Simulation summary

Crystal  Symmetry  Case  Theory  Remark  Maximum atom-resolved spin moment [Bohr magnetons]  experimental value
As2CuGd  P4/nmm, tetragonal  (100)-oriented surface, 7.9 Å thick film  DFT (PBE)  -  6.907  -
FeLa3O6  R3, rhombohedral  -  PBEsol+U  -  4.339  -
CrF2  P21/c, monoclinic  (010)-oriented surface, 9.3 Å thick film  DFT (PBEsol)  -  3.070  -
CrGeTe2  Pnnm, orthorhombic  -  hybrid DFT (HSE06)  -  3.957  -
Bi2MnTe4  R-3m, rhombohedral  -  vdW-DF-C09  -  4.437  ordered moment = 4.04 μB (for Mn, 10 K, neutron powder diffraction)
CaO3Sr2  P-3m1, trigonal  substitutional nitrogen on the oxygen site (next to 3 Ca and 3 Sr), -2.4% biaxial strain in the (0001) plane (cubic {111}), 1 in 12 substituted  DFT (r2SCAN)  -  0.571  -
CrFeO3  R-3  -  DFT (PBEsol)  -  3.684  -
Na2CoSnO4  C2/m  -  r2SCAN+rVV10  -  2.579  -
InN2Y  Imm2, orthorhombic  substitutional cadmium on the yttrium site (site 3 of 4), site fraction 1/8  DFT (PBE)  -  0.127  -
ordered AlAs0.75Sb0.25  P3m1, trigonal  neutral aluminum vacancy (site 1 of 4), 32 atoms/cell  DFT (PBE)  -  0.161  -
Au4Cr  I4/m, tetragonal  (110)-oriented surface, 9.2 Å thick film  DFT (PBE)  doubtful: differences from other cells or methods may come from unequal k-meshes, smearings or other settings  3.580  -
NiPV  F-43m, cubic  (110)-oriented surface, 3.8 Å thick film  DFT (PBEsol)  doubtful  1.653  -